Task: estimate the r²SCAN+rVV10 result for Cs2Pb2TeS2 (C2/m).
Answer: energy above hull 96 meV/atom, cohesive energy 3.19 eV/atom, density 5.02 g/cm³ and formation energy with spin-orbit coupling -0.795 eV/atom

Q: What does r²SCAN shifted to the HSE06 gap give for RuOF2 (P2_1)?
A: The theoretical onset above band gap is 0.07 eV, the onset of direct absorption at 10 per μm is 1.93 eV, the direct absorption at 589 nm is 12 per μm and the efficiency of an ideal solar cell 0.5 μm thick by direct absorption is 26.6 %.

Task: estimate the r²SCAN with spin–orbit coupling result for α-SrGeO3.
Answer: valence spin splitting 0.00 meV, valence spin splitting coefficient α 0.00 eV Å, conduction spin splitting 0.00 meV and conduction spin splitting coefficient α 0.00 eV Å

Task: estimate the DFT (r2SCAN) result for Y2HfO5 (Pnma).
Answer: gap slope with pressure 14.9 meV/GPa, theoretical gap slope with log volume -1.94 eV, theoretical least direct gap slope with log volume -2.35 eV and hydrostatic bulk modulus 130 GPa

Task: estimate the r²SCAN+rVV10 result for TlAgNpBr6 (P-31c).
Answer: hole mass (in the ab plane) 1.6 m_e and hole mass (along c) 1.6 m_e

Task: estimate the DFT (r2SCAN) result for TaZn3Ga3 (R-3m).
Answer: unscreened plasma energy of free electrons 5.81 eV, least unscreened plasma energy over polarisations 5.05 eV, lowest plasmon 14.40 eV, sunlight absorbed by an opaque piece 44 %, daylight through a 10 nm film 27 % and width of hyperbolic range 0.00 eV

Task: estimate the r²SCAN+rVV10 result for Na2HgSiS4 (I-4).
Answer: mean Bader basin volume (Na) 10.4 Å³, mean Bader basin volume (Hg) 24.9 Å³, mean Bader basin volume (Si) 5.8 Å³ and mean Bader basin volume (S) 34.7 Å³

Task: estimate the DFT (r2SCAN) result for PdInGa3 (P21/m).
Answer: quadrupole coupling size (In) 188 MHz and highest NQR line (In) 29.7 MHz

Experimentally, Ca2BN2F (Pnma) has a volume of 13.91 Å³/atom (diffraction).
Task: estimate the DFT (r2SCAN) result for Ca2BN2F (Pnma).
Answer: volume 13.8 Å³/atom

Task: estimate the r²SCAN shifted to the HSE06 gap result for CaPtTeO6 (P-31c).
Answer: refractive index at 589 nm (across c) 2.16 and refractive index at 589 nm (along c) 1.95

Task: estimate the hybrid DFT (HSE06) result for C4H8Cl3MnN (Cmc2_1).
Answer: theoretical least direct gap 5.36 eV

Q: What does DFT (r2SCAN) give for Sr3Cu4 (Cmcm)?
A: The mean Bader charge (Sr) is 1.21 e and the mean Bader charge (Cu) is -0.91 e.

Task: estimate the hybrid DFT (HSE06) result for Ag3Sc(AsO4)2 (C2/m).
Answer: theoretical band gap 2.64 eV

Q: What does r²SCAN+rVV10 shifted to the HSE06 gap give for C9H9F3N2O3S (P2_1)?
A: The refractive index at 589 nm (at 31° from c) is 1.57, the refractive index at 589 nm (along b) is 1.76 and the refractive index at 589 nm (at 41° from a) is 1.80.

Q: What does DFT (r2SCAN) give for CaPd7Sb2 (I4/mmm)?
A: The mean Bader charge (Ca) is 1.33 e, the mean Bader charge (Pd) is -0.36 e and the mean Bader charge (Sb) is 0.60 e.

Task: estimate the DFT (r2SCAN) result for YCu4In (F-43m).
Answer: nearest neighbours (Cu–Cu) 2.53 Å, nearest neighbours (Cu–In) 2.97 Å and nearest neighbours (Y–Cu) 2.98 Å